Simulation summary

rSCAN run on CaPtAs in P-6m2, #187 finished: calculated band gap = 0.0 eV; vs observed: CaPtAs (I41md): band gap = 0 eV (a metal, no gap)
HSE run on Sr2CN2F2 in P-3m1, +1% uniaxial strain along [1-100], other dimensions held (remark: without LO-TO splitting) finished: top optical phonon = 2146 cm-1
vdW-DF3-opt2 run on tantalum trialuminide (TaAl₃) in P6₃/mmc, #194 (remark: doubtful) finished: density of states within about 0.2 eV of the Fermi level = 0.425 states/eV per atom
r²SCAN run on Ce₃FeN in Pm-3m, #221 (remark: not the ground state) finished: net moment = 1.0 μB/atom
MACE-MPA-0 (machine-learned potential) run on KAlSiO4 in I-4, +3.6% biaxial strain in the (110) plane finished: energy relative to the unstrained cell = 13.00 meV/atom, mean in-plane stress, positive in tension = 3.566 GPa
HSE run on Mg2AgAl in P63/mmc finished: calculated band gap = 0.0 eV
GGA-PBEsol run on Rh₂CoAl₃ in P-3m1, #164 finished: elastic constant C33 = 369.9 GPa, elastic constant C44 = 99.28 GPa, Drude plasma energy (mean over directions) = 4.527 eV, Drude plasma energy (in the basal plane) = 4.520 eV, Drude plasma energy (along c) = 4.542 eV, resistivity times mean free path, ρλ (mean over directions) = 17.03 10⁻¹⁶ Ω m²
r²SCAN run on Hg2MgSeTe2 in Cm finished: mean distance from the Mg site to its 4 nearest neighbours = 2.737 Å
HSEsol run on ScSb in P63/mmc finished: density of states within about 0.2 eV of the Fermi level = 0.152 states/eV per atom, mean Fermi velocity = 5.781 10⁵ m/s
GGA-PBEsol run on Y₂SiSe in R-3m, #166 finished: energy of formation = -1.4 eV/atom
rVV10 run on ScIn₂SbTe₆ in Pm, #6 (remark: doubtful) finished: mean electron mass = 0.42 m_e
mBEEF run on NbWC in P4/nmm, #129 finished: energy of formation = -0.4 eV/atom
TPSS run on RuAl₂ in I4/mmm, #139 (remark: doubtful: it includes the strain energy of another functional's geometry) finished: energy of formation = -0.7 eV/atom
r²SCAN run on ZrMo2N3 in P4/mmm finished: density of states within about 0.4 eV of the Fermi level = 0.636 states/eV per atom
DD-r²SCANH run on β-cristobalite silica in I-42d, #122, +4.5% shear, axes [110] and [001] finished: calculated smallest direct gap = 10.49 eV; vs observed: unstrained SiO2 (P42/mnm): optical gap = 8.75 eV (single crystal, 290 K, optical absorption threshold)
OFR2 run on Pb2CaSbBr2Cl in P4/mmm finished: energy of formation = -1.1 eV/atom
HISS+SOC run on Y₃AsTe₂ in P-3m1, #164 finished: calculated band gap = 0.0 eV
MS-B86bl run on LaRu2SiAs in I4mm, -1% biaxial strain in the (001) plane finished: density of states within about 0.2 eV of the Fermi level = 0.445 states/eV per atom, energy relative to the unstrained cell = 3.891 meV/atom, mean in-plane stress, positive in tension = -3.179 GPa
SG4 run on W8Hg in I4/mmm, +3.6% uniaxial strain along [001] finished: volume = 16 Å³/atom
r²SCAN run on GeSi5 in Cmc21 finished: bulk modulus = 82 GPa
MACE-MPA-0 (machine-learned potential) run on Sr₂Y₂CuAgSe₆ in Amm2, #38 finished: shear modulus (Hill average) = 17.64 GPa, Young's modulus (Hill average) = 46.44 GPa, Poisson's ratio (Hill average) = 0.316, longitudinal speed of sound in a polycrystal = 3.477 km/s, transverse speed of sound in a polycrystal = 1.804 km/s, elastic Debye temperature = 204.3 K
GGA-PBEsol run on CdInAlSe3Te in P1, +1.2% uniaxial strain along [100] (remark: doubtful) finished: mean electronic relative permittivity = 7.912, long-wavelength refractive index (mean over directions) = 2.813
OFR2 run on Cu₃In₄ in R-3m, #166 finished: density of states within about 0.2 eV of the Fermi level = 0.327 states/eV per atom
r²SCAN+SOC run on CaPdBr₅ in C2/c, #15 finished: volume = 30 Å³/atom
optB88-vdW run on Ru₂Al₃ in P-3m1, #164 finished: volume = 16 Å³/atom
RPA@r²SCAN run on Hf₂V₃Mn in R-3m, #166 finished: energy of formation = -0.1 eV/atom
GGA-PBEsol run on Cu3Au-type Pt₃In, +2.4% strain applied along the [001] axis finished: density of states within about 0.2 eV of the Fermi level = 0.761 states/eV per atom, mean Fermi velocity = 3.863 10⁵ m/s, energy relative to the unstrained cell = 4.987 meV/atom, uniaxial stress, positive in tension = 4.026 GPa
GGA-PBEsol run on HgZnTe₂ in I-42d, #122 finished: energy of formation = -0.3 eV/atom
r²SCAN+D3(BJ) run on beta-vanadium pentoxide in P2₁/m, #11, under biaxial strain of +1.2% in the (001) plane finished: lowest optical phonon at the zone centre (negative if imaginary) = 93.72 cm⁻¹
optB88-vdW run on RuPt₅Al₆ in C2/m, #12 (remark: doubtful: it includes the strain energy of another functional's geometry) finished: energy of mixing from RuAl and PtAl in the Pm-3m structure = -40.97 meV/atom
HSE run on GePb3C3Sn in Pmm2 finished: calculated band gap = 0.0 eV
r²SCAN run on Nb₂WAl₃ in R-3m, #166 finished: phonon-limited resistivity at 300 K = 62 μΩ cm